First-principles data

When NbW4 (I4/mmm) is calculated with SevenNet-0 (machine-learned potential), the volume is 16.6 Å³/atom.

When Sr2Rh (Fm-3m) is calculated with DFT (PBEsol), the volume is 31.2 Å³/atom.

When Sc2InAl3As6 (Pm) is calculated with DFT (PBEsol), the volume is 19.5 Å³/atom.

We ran OFR2 on MgIn2GeN4 (I-42m) and found that its volume is 13.6 Å³/atom.

When WAlN2 (P3m1) is calculated with PET-MAD-S 1.6 (machine-learned potential), the volume is 11.0 Å³/atom.

When Sr4TeSe3 (R-3m) is calculated with r2SCAN+D3(BJ)-ATM+SOC, the volume is 32.0 Å³/atom.

When Pt3Pd (I4/mmm) (biaxial ε_∥ = +1.5%, (001) plane) is calculated with EAM (force field), the volume is 15.0 Å³/atom.

When Ba3Sc2O7 (I4/mmm) is calculated with optPBE-vdW, the volume is 16.1 Å³/atom.

When Mg2Zn2SSe3 (P3m1) is calculated with DFT (PBEsol), the volume is 23.3 Å³/atom.

When Ca2Al3InO8 (Pm) is calculated with r2SCAN meta-GGA, the volume is 11.2 Å³/atom.

We ran SevenNet-l3i5 (machine-learned potential) on Na2MoO2S2 (C2/c) (remark: doubtful: it relaxed to a cell whose proportions differ from the given one's by over 8%) and found that its volume is 22.6 Å³/atom.

We ran DFT-LDA on Li2Al2Se3Te (C2) and found that its volume is 23.7 Å³/atom.

When MgGaBi (F-43m) is calculated with HSEsol, the volume is 26.1 Å³/atom.

When MgTlO6I (P312) is calculated with DFT-LDA, the volume is 11.8 Å³/atom.

We ran DFT (PBEsol) on CrB (Cmcm) and found that its volume is 8.1 Å³/atom. Experimentally, it has a volume of 8.50 Å³/atom (diffraction).

We ran DFT-LDA on TiTe2Se (P21/m) and found that its volume is 23.7 Å³/atom.

When Ba3BN3 (P4/mmm) is calculated with r2SCAN+SOC, the volume is 21.1 Å³/atom.

We ran r2SCAN meta-GGA on MgS (P42/mnm) (biaxial ε_∥ = +1%, (110) plane) and found that its volume is 23.8 Å³/atom. In the lab, unstrained MgS (Fm-3m) shows a volume of 17.61 Å³/atom (diffraction).

When TaRu2In (Fm-3m) is calculated with MACE-MPA-0 (machine-learned potential), the volume is 16.1 Å³/atom.

When NbCuCo4 (F-43m) is calculated with DFT (PBEsol), the volume is 11.6 Å³/atom.

When Ba2Sr2Ti2Se5S3 (P1) is calculated with r2SCAN meta-GGA, the volume is 29.6 Å³/atom.

When MgTa2Zr (P4mm) is calculated with r2SCAN-L, the volume is 19.9 Å³/atom.

When Pb2SeTe (P4/nmm) is calculated with PET-OMat-S (machine-learned potential), the volume is 32.8 Å³/atom.

We ran PET-OMAD-S (machine-learned potential) on CsAlSeS (Ama2) and found that its volume is 34.8 Å³/atom.